MoBr6 (R-3), at 2 GPa by sX-LDA => calculated lowest direct bandgap 0.288 eV
PdIn (P6₃/mmc, no. 194) by HSEsol+SOC => V/N 19.6 Å^3/atom
NbNi₂ (P6/mmm, no. 191), under 12 GPa by WC => average DOS within approximately ±0.2 eV of the Fermi level 1.288 states/eV per atom, average band velocity magnitude at E_F 3.321 10⁵ m/s
wurtzite beryllia (P6₃mc, no. 186) by HSE => calculated lowest direct bandgap 9.622 eV [observed: band gap 10.5 eV]
Cu₂ZnSiSeSTe₂ (Cm, no. 8) by DFT-LDA => formation energy -0.30 eV/atom
cadmium(II) telluride (P4₂/mnm, no. 136) by PET-MAD-S 1.6 (machine-learned potential) => V/N 37.0 Å^3/atom [observed: CdTe (F-43m): volume 34.01 Å³/atom (diffraction)]
Ruddlesden-Popper Sr₃Fe₂O₆, +4.5% [001]/[110] shear strain by GGA-PBEsol (remark: not the ground state) => average DOS within approximately ±0.4 eV of the Fermi level 0.417 states/eV per atom, spin polarization near E_F -63.84 %, maximum local spin moment 3.233 μ_B, energy relative to the unstrained structure 4.939 meV per atom, τ_shear 2.659 GPa
Ti₃AuN (P6₃/mmc, no. 194) by GGA-PBEsol => elastic stiffness coefficient c33 317.5 GPa, elastic stiffness coefficient c44 55.93 GPa, Hill-averaged Poisson ratio 0.302, aggregate compressional wave velocity V_P 5.661 km/s, transverse sound velocity v_t of the polycrystalline aggregate 3.013 km/s, Debye temperature from elastic constants 418.7 K
CuIn2 (I4/mcm), on the lattice of AuIn2 by GGA-PBEsol (remark: without LO-TO splitting) => highest Γ-point phonon frequency 121 cm^-1
titanium(IV) selenide (P6₃mc, no. 186), under biaxial strain of +0.8% in the (0001) plane by OFR2 => average DOS within approximately ±0.2 eV of the Fermi level 0.290 states/eV per atom
Mo2WRu3Ni6 (C2/m), -3.6% biaxial strain in the (001) plane by HSE => V/N 11.7 Å^3/atom
Rb2NbMnF6 (Fm-3m) by GGA-PBEsol => min. optical phonon freq. at Γ (imag. as negative) 51.48 cm^-1